Calculated properties

- Rb$_{2}$LiAlAs$_{2}$ (Pmma): HSE06+D3 computed smallest direct gap 0.75 eV, computed energy gap including spin-orbit interaction 0.54 eV, mass density 3.57 g/cm^3, energy relative to competing phases 188 meV atom⁻¹
- Ta$_{3}$W$_{12}$MoN$_{24}$ (Cm): DFT-r2SCAN E$_{surf}$ for the lowest-energy termination of the most easily formed face in the N-rich limit 2.44 J/m^2, N-rich-limit work function ϕ of the energetically favoured termination of the easiest-to-form face 4.75 eV
- Rh$_{2}$MnAl (Fm$\bar{3}$m): DFT-r2SCAN ΔH$_{f}$ -0.85 eV/atom
- ordered Cd$_{0.75}$Zn$_{0.25}$O (Pmn2$_{1}$): DFT-HSE06 computed band gap 0.78 eV; vs observed: Cd0.75Zn0.25O (alloy, Fm-3m): optical gap = 2.8 eV